Calculated properties

At the vdW-DF-C09 level, Sr4Pt2Pd (R-3m) shows a density of states within about 0.4 eV of the Fermi level of 0.298 states/eV per atom.
At the PBEsol level, Cl substituting for Se in Cd2Hg2S3Se (Pm) (1 in 4) shows a calculated gap between filled and empty levels of 0.000 eV and a calculated widest gap near the Fermi level of 0.263 eV.
At the PBEsol level, a (11-20) film of ordered InP₀.₇₅Sb₀.₂₅ (about 11 Å thick ({110} on the underlying cubic axes), with Bi for the outermost Sb) shows a calculated smallest direct gap of 0.770 eV.
According to optB88-vdW, the (110) surface of Sr2Ca2Mg (I4/mmm) (14.7 Å film) (remark: doubtful: it includes the strain energy of another functional's geometry) has a surface energy of 0.47 J/m².
At the r2SCAN level, the (001) surface of orthorhombic AlTi₃ (Pmmn, #59) (10.1 Å film) shows a mean distance to the nearest neighbour of 2.696 Å, a distance between the film's outermost nuclei of 8.342 Å and a shortest distance between two atoms of 2.539 Å.
At the WC level, ErPd2Sn (Fm-3m) shows a density of states within about 0.2 eV of the Fermi level of 4.611 states/eV per atom, a mean Fermi velocity of 0.746 10⁵ m/s, a spin polarisation near the Fermi level of -90.21 % and a largest spin moment on one atom of 2.542 μB. When it is measured, the ordered moment is 5.7 μB (for Er, rare-earth Mössbauer spectroscopy).
At the r2SCAN level, copper substituting for silver in rhombohedral AgAl₄Ge₂Y (R3̄m, #166) (1 in 4) shows a substitution energy of -0.80 eV.
According to r2SCAN, a neutral niobium monovacancy in tetragonal HfNbO₄ (P4̄2₁m, #113) (24-atom cell) has a mean outward shift of the defect site's first shell of neighbours of 0.181 Å and a largest shift of a host atom of 0.309 Å.
At the HSE06 level, calcium substituting for barium in frankdicksonite (BaF₂) (1 in 8) shows a calculated widest gap near the Fermi level of 8.290 eV and a calculated gap between filled and empty levels of 8.290 eV. In the lab, undoped BaF2 (Fm-3m) shows a band gap of 10.5 eV.
According to PBEsol, monoclinic CaPd₆Sn₆ (C2/m, #12) has a density of states within about 0.4 eV of the Fermi level of 0.422 states/eV per atom.
At the SevenNet-0 (machine-learned potential) level, the (100) surface of tetragonal ordered Hg₀.₇₅Zn₀.₂₅Te (I4̄2m, #121) (9.6 Å film) shows a surface energy of 0.24 J/m².
According to r2SCAN, a (100) film of Ni₂PtTi₂ (about 10 Å thick (on the ordered crystal's own axes)) has a density of states within about 0.2 eV of the Fermi level of 0.642 states/eV per atom.
According to LDA, a sheet of monoclinic ordered Mg₀.₅Cd₀.₅I₂ (P2/m, #10) (1 layer) has a calculated band gap of 2.32 eV.
At the HSE06 level, orthorhombic FeGe₂Mn₂Ni (Amm2, #38) shows a density of states within about 0.4 eV of the Fermi level of 0.242 states/eV per atom, a spin polarisation near the Fermi level of -16.38 % and a largest spin moment on one atom of 3.764 μB.
According to HSE12s, the (100) surface of monoclinic AuPt₂Zn₆ (C2/m, #12) (8.1 Å film) has a density of states within about 0.2 eV of the Fermi level of 0.300 states/eV per atom.
According to vdW-DF3-opt2, the (010) surface of monoclinic NiRhY₃ (P2₁/m, #11) (7.9 Å film) has a density of states within about 0.2 eV of the Fermi level of 0.883 states/eV per atom.
At the PBEsol+SOC level, PbFCl-type FNdSe shows a magnetic moment of 0.99 μB per atom.
At the r2SCAN level, a neutral germanium monovacancy in cubic ordered V₃Sn₀.₅Ge₀.₅ (Pm3̄, #200) (32-atom cell) shows a density of states within about 0.4 eV of the Fermi level of 1.189 states/eV per atom.
According to r2SCAN, orthorhombic CoNi₁₀Pd (Imm2, #44) has a lattice constant a of 2.502 Å, a lattice constant b of 8.180 Å and a lattice constant c of 12.87 Å.
At the PBEsol level, the (110) surface of ScNiCu (I4mm) (4.5 Å film) shows a calculated band gap of 0.00 eV.
According to r2SCAN, the (10-11) surface of YbHg2 (P6/mmm) (10.6 Å film) has a calculated band gap of 0.00 eV.
According to HSE06, the (010) surface of monoclinic ordered Mg₀.₂₅Cd₀.₇₅Te (Cm, #8) (6.9 Å film) has a calculated smallest direct gap of 2.763 eV.
At the HSE06 level, Hf substituting for Al (site 2 of 2) in SrAl4O7 (C2/c) (1 in 8) (remark: doubtful) shows a substitution energy of 1.95 eV.
At the revTPSS level, cubic AlCo₁₆Ir₄Ti₃ (P4̄3m, #215) (remark: doubtful) shows a magnetic moment of 1.07 μB per atom.
At the HSE06 level, a (10-11) film of TaTi₂ (about 9 Å thick, with Zr for the outermost Ti) shows a work function of 4.40 eV.
According to optPBE-vdW, titanium substituting for niobium in cubic FeNb₆Sn (Pm3̄, #200) (1 in 24) (remark: doubtful: it includes the strain energy of another functional's geometry) has a substitution energy of -0.37 eV.
At the rVV10 level, a sheet of GeSbTe3 (R3m) (2 layers) shows a cleavage energy of 0.51 J/m².
At the PBEsol+D3(BJ) level, the (100) surface of InAu3Sn (Pmmn) (11.1 Å film) shows a work function of 4.25 eV.
According to MACE-MPA-0+D3(BJ) (machine-learned potential), a sheet of monoclinic ordered GaSe₀.₇₅S₀.₂₅ (C2/m, #12) (2 layers) has a cleavage energy of 0.33 J/m².
According to HSE06, the (100) surface of MoCr4 (I4/m) (12.9 Å film) (remark: doubtful: it includes the strain energy of another functional's geometry) has a surface energy of 3.64 J/m².
At the optB88-vdW level, orthorhombic HgSSi (Pmn2₁, #31) shows a calculated band gap of 0.00 eV.
At the LDA level, tetragonal O₂Si (I4̄2d, #122) shows a calculated widest gap near the Fermi level of 6.671 eV and a calculated gap between filled and empty levels of 6.671 eV. When O2Si (phase not stated) is measured, the band gap is 9.0 eV (300 K).